Computed values

Within DFT-r2SCAN, Ag2Au3In2Sn3 (Pm) is found to have a formation energy of -0.01 eV/atom.
CuMnSb (I-4m2) was studied in DFT-r2SCAN (remark: doubtful: the average over energy may be far from the value at the Fermi level itself, and can even change the other way), where its density of states within about 0.4 eV of the Fermi level equals 0.177 states/eV per atom.
CoNiRuSi6 (P3m1) (uniaxial strain ε = +1% along [1-100]) was studied in SevenNet-l3i5 (machine-learned potential), where its energy relative to the unstrained cell equals 0.157 meV/atom and its uniaxial stress, positive in tension equals 0.358 GPa.
Na2H2OTe (Pm) (-3% uniaxial strain along [010], other dimensions held) was studied in HSE06@PBE, where its calculated smallest direct gap equals 2.360 eV.
Ba2CrF9Fe (P2_1) was studied in PBE+U, where its lattice constant a equals 5.875 Å, its lattice constant b equals 7.699 Å, its lattice constant c equals 9.064 Å and its β of the conventional cell equals 91.70 °.
Ge3O9Rb2V (P6_3/m) was studied in DFT-r2SCAN, where its net magnetic moment equals 0.00 μB/atom.
Within DFT-r2SCAN, triclinic copper tungstate is found to have a net magnetic moment of 0.17 μB/atom.
Cu2CdWO4 (I4mm) was studied in BLYP, where its calculated band gap equals 0.61 eV.
Within PET-OMAD-S (machine-learned potential), Au6GaSb (Pmm2) (remark: doubtful: it relaxed to a cell whose proportions differ from the given one's by over 8%; without LO-TO splitting) is found to have a highest zone-center phonon frequency of 147 cm-1.
Within SevenNet-0 (machine-learned potential), NaAuC2N2 (R-3) (remark: without LO-TO splitting) is found to have a highest zone-center phonon frequency of 2182 cm-1.
AlInS3 (R-3) was studied in DFT-PBEsol, where its elastic Debye temperature equals 368.4 K.
CuAu-type As2GaIn (uniaxial strain ε = +3% along [110]) was studied in PBE+D3(BJ), where its calculated band gap equals 0.00 eV. Experimentally, unstrained Ga0.5In0.5As (alloy, F-43m) has a band gap of 0.75 eV.
Within DFT-PBE, CoCu (C2/m) (+1.12% shear strain between [001] and [010]) is found to have a mean distance to the nearest neighbour of 2.442 Å, a shortest distance from Cu to its first shell of neighbours of 2.458 Å and a longest distance from Cu to its first shell of neighbours of 2.645 Å.
Within SevenNet-0 (machine-learned potential), Al2Ga4P3Sb3 (P-4m2) (uniaxial strain ε = -1.2% along [110]) is found to have a volume of 24.7 Å³/atom.
IrPtSi2 (Pmn2_1) (uniaxial strain ε = -2.25% along [010]) was studied in DFT-PBEsol, where its volume equals 14.3 Å³/atom.
1T-tungsten ditelluride (P-3m1) was studied in DFT-HSE06, where its calculated band gap equals 0.00 eV. Measurements on WTe2 (1T' monolayer, Pmn21) find a band gap of 0.06 eV (monolayer, film, doped, ARPES).
BAl7N8 (P3m1) was studied in DFT-PBEsol, where its volume equals 9.9 Å³/atom.
cubic LaTiO3 (Pm-3m) was studied in LDA+U, where its density of states within about 0.2 eV of the Fermi level equals 0.381 states/eV per atom.
CdOSeZn (I2_12_12_1) was studied in MACE-MPA-0 (machine-learned potential), where its lowest optical phonon at the zone centre (negative if imaginary) equals 56.74 cm⁻¹.
Co4Al3Fe (P4/mmm) (P4/mmm order with 33% unlike pairs) was studied in SevenNet-0 (machine-learned potential), where its energy relative to the Im-3m order equals -13.30 meV/atom.
Within DFT-r2SCAN, C2Co3Mg2Ni3 (P-4m2) is found to have a formation energy of -0.05 eV/atom.
Within PET-OMat-S (machine-learned potential), GeNi4Si (Pmc2_1) is found to have a volume of 11.4 Å³/atom.
AsW (P6_3mc) was studied in RPBE (remark: doubtful), where its mean Fermi velocity equals 3.480 10⁵ m/s.
As7Ga5In2 (R3m) (+2% (0001) biaxial strain) was studied in DFT (LDA), where its volume equals 24.5 Å³/atom.